Task: estimate the PBE+D3 result for cubic perovskite cesium cadmium bromide [Pm-3m, cubic].
Answer: volume 34.7 Å³ per atom
Experimentally, CsCdBr3 (Pm-3m) has a volume of 30.28 Å³/atom (diffraction).

Q: What does LDA give for B2 ZnY [Pm-3m, cubic]?
A: The volume is 20.9 Å³ per atom.
As measured, it has a volume of 22.56 Å³/atom (diffraction).

Task: estimate the r²SCAN result for beryllium tungstate [F-43m, cubic].
Answer: volume 20.0 Å³ per atom

Task: estimate the r²SCAN result for CuPt-ordered In0.5Ga0.5P [R3m, rhombohedral].
Answer: volume 22.9 Å³ per atom

Task: estimate the PET-OMAD-S (machine-learned potential) result for RbBiS2 [R-3m].
Answer: volume 28.0 Å³ per atom

Task: estimate the SevenNet-0 (machine-learned potential) result for ordered ZnS0.5Se0.5 [P3m1, trigonal] (+1.6% (0001) biaxial strain).
Answer: volume 22.4 Å³ per atom

Task: estimate the MACE-MPA-0 (machine-learned potential) result for C11b PdTi2.
Answer: volume 16.0 Å³ per atom
Experimentally, it has a volume of 16.00 Å³/atom (diffraction).

Task: estimate the vdW-DF-C09 result for Al2OsNi [P4/mmm, tetragonal].
Answer: volume 12.8 Å³ per atom